Calculated properties

compound; space group; case; method; result; experiment
AlB3N3As; Pmm2; -; PBE+D3(BJ); formation energy from the elements -0.33 eV atom⁻¹; -
B11 ZrAg; P4/nmm; -; GGA-PBEsol; "bulk resistivity × MFP, basal plane 11.70 10⁻¹⁶ Ω m²; ρ × λ parallel to the c axis 15.41 10⁻¹⁶ Ω m²"; -
Ca3SnI8; P3m1; +0.5% biaxial strain in the (0001) plane; rev-vdW-DF2; ε_⊥ (normal to the (0001) plane) -0.422 %; -
trigonal YOF; -; -1.2% biaxial strain in the (0001) plane; GGA-PBE; theoretical E_g (direct) 5.143 eV; unstrained YOF (R-3m): band gap = 7.2 eV (powder)